Computed values

1. rock-salt dysprosium monoarsenide: BEEF-vdW volume 25 Å³/atom; vs lab value: volume = 24.14 Å³/atom (diffraction)
2. B2 AgSc: HSEsol formation energy -0.3 eV/atom; vs lab value: formation enthalpy = -52.5 kJ/mol